Computed values

According to r2SCAN+rVV10, NaIn4Br5 (Amm2) has a computed band gap of 1.6 eV.

According to HSE06, NaCuI2 (I-42d) has a computed band gap of 3.2 eV.

At the DD-RSH-CAM with spin-orbit coupling level, Mg2PbP2 (P-3m1) shows a computed band gap of 0.7 eV.

At the HSE06 level, Li3TeS3Cl (R3m) shows a computed band gap of 3.4 eV.

According to HSEsol, Ba2SnBr3Cl3 (P31m) has a computed band gap of 4.2 eV.

According to r2SCAN+rVV10, PbAu2O4 (I41/a) has a computed band gap of 0.7 eV.

At the r²SCAN level, LiAlF4 (Cmcm) shows a computed band gap of 8.1 eV.

According to HSE06, CuScS2 (P3m1) has a computed band gap of 1.9 eV. As measured, it has a band gap of 2.05 eV (powder, diffuse reflection spectroscopy).

At the HSE06 level, TlCuHfSe3 (Cmcm) shows a computed band gap of 1.3 eV.

According to r2SCAN+rVV10, Rb2Ag2SnTe4 (P2/c) has a computed band gap of 1.0 eV.

According to r2SCAN+rVV10, NbClF3 (C2/m) has a computed band gap of 1.7 eV.

At the r2SCAN+U+rVV10 level, SrCrO2 (Cmcm) shows a computed band gap of 1.3 eV.

According to HSE06, RbHgCl3 (P4/mbm) has a computed band gap of 1.2 eV.

At the r²SCAN level, KMgP (P4/nmm) shows a computed band gap of 2.3 eV.

According to HSE06, PdTeS (P21) has a computed band gap of 1.2 eV.

At the r²SCAN level, Sr2BeN2 (C2/m) shows a computed band gap of 0.9 eV.